MnCo2Ge in Fm-3m, +1.6% biaxial strain in the (001) plane / LDA / magnetic moment per atom: 1.3 μB/atom [measured: unstrained MnCo2Ge (Fm-3m): saturation moment per atom = 1.245 μB (5 K, SQUID magnetometry)]
NiGdSi in I4_1md, No. 109 / HISS / mean density of states in a window of roughly ±0.2 eV centred on E_F: 0.487 states/eV per atom / near-E_F spin polarization: 10.69 % / maximum local spin moment: 7.073 μ_B